First-principles data

1. Co5Ga2As (Pbam): r2SCAN 3d orbital population per Co atom (occupied states) 7.9, Co 3d-band center vs. EF (occupied states) -2.04 eV, 4s orbital population per Ga atom (occupied states) 1.2, Ga 4s-band center vs. EF (occupied states) -7.71 eV, 4p orbital population per Ga atom (occupied states) 2.5, Ga 4p-band center vs. EF (occupied states) -4.31 eV
2. Co2Ir (Cm): r2SCAN 3d orbital population per Co atom (occupied states) 7.7, Co 3d-band center vs. EF (occupied states) -2.69 eV, 5d orbital population per Ir atom (occupied states) 8.0, Ir 5d-band center vs. EF (occupied states) -3.66 eV
3. orthorhombic Mg₅Cu₆Zn (No. 71): r2SCAN N(EF) 0.26 per eV per atom
4. monoclinic Cs₂TiH₄F₁₀ (No. 14): r2SCAN electron effective mass for density of states calculations 31 m_0, effective density of states in the conduction band at 300 K 4.2e+21 cm⁻³, energy distance from the lowest conduction band to the next 0.00 eV, mh 33 m_0, m*_DOS,h 19 m_0, NV (300 K) 2.1e+21 cm⁻³
5. tetragonal YMgAl₂ (No. 123): r2SCAN C11 133 GPa, C12 21.2 GPa, C13 39.8 GPa, C33 137 GPa, C44 68.6 GPa, C66 63.0 GPa
6. LaCeY2N4 (P2/m): r2SCAN net spin moment 0.00 Bohr magnetons per atom
7. tetragonal YPd₂GaSi (No. 129): r2SCAN N(EF) 0.51 per eV per atom
8. monoclinic Na₂Ag₂NpS₄ (No. 12): r2SCAN net spin moment 0.00 Bohr magnetons per atom
9. Ba2CaSe3 (P-3m1): r2SCAN r2SCAN band gap without spin-orbit coupling 2.26 eV
10. orthorhombic Cs₂HgBr (No. 63): HSE06 calculated bandgap energy 0.00 eV
11. half-Heusler HfPtGe: r²SCAN + spin-orbit coupling energy separation between the VBM and the split-off band 0.60 eV, valence-band spin splitting Δv 24 meV, conduction-band spin splitting 6 meV, spin-splitting coefficient αCB 0.14 eV Å
12. triclinic C₁₄H₁₃IN₂PdS (No. 2): r²SCAN+rVV10 magnitude of the I quadrupole coupling constant 748 MHz, highest-frequency I NQR line 220 MHz
13. rhombohedral ZnGa₁₂Al₇ (No. 148): r2SCAN volume-normalised absorption cross-section of a small spherical particle in water over 400–700 nm 2.9 μm²/μm³, volume-normalised absorption cross-section of a small spherical particle in water over 700–1350 nm 0.77 μm²/μm³
14. triclinic SrAg₂GeSeS₃ (No. 1): r2SCAN C45 1.2 GPa, C46 3.0 GPa, C56 -4.6 GPa
15. triclinic C₁₃H₁₂CuN₂O₈ (No. 2): r²SCAN+rVV10 avg. Bader charge (N) -1.34 e, avg. Bader charge (H) 0.34 e, avg. Bader charge (Cu) 1.18 e, avg. Bader charge (C) 0.56 e, avg. Bader charge (O) -1.24 e
16. β-elemental tantalum (No. 136): r2SCAN (remark: metallic, and in good metals electrons carry most of the heat) κe (Wiedemann–Franz, 300 K) 3.7 W m-1 K-1, bulk/shear modulus ratio 3.12, longitudinal sound velocity 4.24 km s⁻¹, transverse sound velocity 2.01 km s⁻¹, average elastic wave velocity vm 2.26 km s⁻¹, Debye temperature θD 255 K, minimum lattice thermal conductivity 0.66 W m-1 K-1 [measured: Ta (Im-3m): transverse speed of sound = 2.09 km/s (polycrystal), Debye temperature = 245 K (representative value); Ta (bcc, Im-3m): longitudinal speed of sound = 4100 m/s]